First-principles data

compound  space group  case  method  remark  result  expt.
Zr2SiAsTe2  P-4m2, No. 115  (001) biaxial strain, ε = +1.5%  rVV10  -  density of electronic states g(E) within roughly 0.2 eV on either side of the Fermi level 0.263 states/eV per atom; E_strain 4.913 meV per atom; mean biaxial stress (tension positive) 2.171 GPa  -
Ca2Ag3Au  R-3m, No. 166  -  r²SCAN  -  mean atomic volume 21.8 Å3/atom  -
La3BiAs2  Immm  -  PBEsol  -  mean atomic volume 30.7 Å3/atom  -
Sr2PtNi3  R-3m, No. 166  -  MACE-MPA-0 (machine-learned potential)  -  compression modulus 87 GPa  -
InScGaY2N5  Cm, No. 8  -  PBEsol  -  conduction-band effective mass 0.33 m_0  -
Ta3Cu2Al3  P3m1, No. 156  -  EAM (force field)  -  mean atomic volume 17.6 Å3/atom  -
CuPt-ordered In2AsSb  -  -  r²SCAN  without LO-TO splitting  highest optical phonon frequency at Γ 204 cm^-1  -
Ti4N4At3Br  Fmm2, No. 42  -  HSE06+D3(BJ)  -  E_form -1.40 eV/atom  -
Ga6AlAsSb6  Imm2  -  LDA  doubtful: it includes the strain energy of another functional's geometry  E_form -0.15 eV/atom  -
WNb2Mo5  I4/mmm, No. 139  -  BEEF-vdW  -  density of electronic states g(E) within roughly 0.2 eV on either side of the Fermi level 0.507 states/eV per atom  -
Ag2SnSTe2  P3m1, No. 156  -  LDA  -  density of electronic states g(E) within roughly 0.2 eV on either side of the Fermi level 0.579 states/eV per atom  -
CuAl2-type Ta2Ni  -  (100) biaxial strain, ε = -1%  r²SCAN  -  c-axis length 4.794 angstrom; density 15.23 g/cm³; mean NN distance 2.539 angstrom; shortest Ta–neighbor distance in the first coordination shell 2.610 angstrom; largest Ta–ligand distance in the first coordination shell 3.319 angstrom; lattice strain Δd/d_0 of the (100) planes 0.924 %  unstrained Ta2Ni (I4/mcm): a = 6.216, c = 4.872 Å (diffraction)
Cd2AlBiO6  R3  -  PBEsol  -  mean atomic volume 11.7 Å3/atom  -
magnesium selenate  I-4, No. 82  -  PBEsol  -  VRH shear modulus G 6.50 GPa; isotropic Young's modulus in the Voigt–Reuss–Hill (VRH) scheme 16.55 GPa; energy difference ΔE with respect to the Cmcm phase 59.45 meV per atom; Poisson's ratio (Voigt–Reuss–Hill average) 0.273; aggregate compressional wave velocity V_P 2.898 km/s  -
SrZn3O4  Pm-3m, No. 221  -  rigid-ion Morse (force field)  -  VRH shear modulus G 69.36 GPa; isotropic Young's modulus in the Voigt–Reuss–Hill (VRH) scheme 173.5 GPa; elastic tensor component C11 216.2 GPa; elastic tensor component C12 65.78 GPa; elastic tensor component C44 65.71 GPa; Poisson's ratio (Voigt–Reuss–Hill average) 0.251  -
zirconium(III) nitride  P-62m, No. 189  (0001) biaxial strain, ε = -1.2%  r²SCAN  -  lowest zone-centre optic mode frequency (negative when imaginary) 139.1 cm^-1  -
Ba3MgC4N8  R-3m, No. 166  -  PET-OMAD-S (machine-learned potential)  -  elastic tensor component C11 83.87 GPa; elastic tensor component C12 36.01 GPa; elastic tensor component C13 46.19 GPa; elastic tensor component C33 105.6 GPa; elastic tensor component C44 -4.48 GPa; max. Γ phonon freq. (computed cell) 2077 cm^-1  -
ZrNbAlC  P-6m2, No. 187  -  r²SCAN  -  mean atomic volume 15.8 Å3/atom  -
SrCa2LaNi  P4/mmm, No. 123  -  HISS  -  density of electronic states g(E) within roughly 0.4 eV on either side of the Fermi level 0.702 states/eV per atom  -
wolframite-type scandium orthoniobate  P2/c, No. 13  -  GW (G₀W₀@r2SCAN)  -  calculated E_gap 5.27 eV  band gap = 4.8 eV (monoclinic wolframite-type, powder, UV-vis diffuse reflectance)
C11b Cr2Al  I4/mmm, No. 139  +1% [100] uniaxial strain  PBEsol  -  mean atomic volume 12.3 Å3/atom  -
SrZn2O3  Immm, No. 71  -  PBEsol  -  a-axis lattice constant 3.301 angstrom; unit-cell edge length b 4.255 angstrom; c-axis length 10.41 angstrom; density 6.050 g/cm³; mean NN distance 2.097 angstrom; shortest Sr–neighbor distance in the first coordination shell 2.633 angstrom  -
indium orthovanadate  I4_1/a, No. 88  -  r²SCAN  -  E_form -2.23 eV/atom  -
W2Mo  Cmmm  -  PBEsol  -  total EPC strength λ 0.316; mean free path l_e of conduction electrons at 300 K 15.10 nm  -
CaTiIrIn  F-43m, No. 216  -  PBEsol  doubtful  ε(0) 45.7  -
Sr2Mg2HfScAu4  C222, No. 21  using the Sr2Mg2HfScPt4 cell parameters  r²SCAN  -  mean NN distance 2.827 angstrom; average of the 5 shortest interatomic distances from the Au site 2.706 angstrom  -
silver(I) cyanide  R3m, No. 160  -  PBEsol+D3(BJ)  doubtful: it relaxed to a cell whose proportions differ from the given one's by over 8%  calculated E_gap 2.48 eV  -
RbKPb2S3  Cm, No. 8  -  LDA  -  Debye temperature Θ_D from the average sound velocity 154.4 K  -
Ga4Al2PSb5  P3m1  -  r²SCAN  without LO-TO splitting  highest optical phonon frequency at Γ 346 cm^-1  -
Al3W2V  P4/mmm, No. 123  using the Ta3W2V cell parameters  r2SCAN+SOC  -  density of electronic states g(E) within roughly 0.2 eV on either side of the Fermi level 0.736 states/eV per atom; largest atomic spin magnetic moment 2.648 μ_B; maximum absolute m_orb over all atomic sites 0.028 μ_B  -
Cd2HgSe3  Cc, No. 9  (001) biaxial strain, ε = +1.5%  HSE06  -  calculated minimum direct band gap 0.832 eV; E_strain 3.304 meV per atom; mean biaxial stress (tension positive) 1.309 GPa  -
YPtAs  P-6m2, No. 187  -  vdW-DF2  -  ρλ perpendicular to the c-axis 27.59 10⁻¹⁶ Ω m²; c-axis resistivity scaling figure of merit (ρ_0λ) 15.30 10⁻¹⁶ Ω m²  -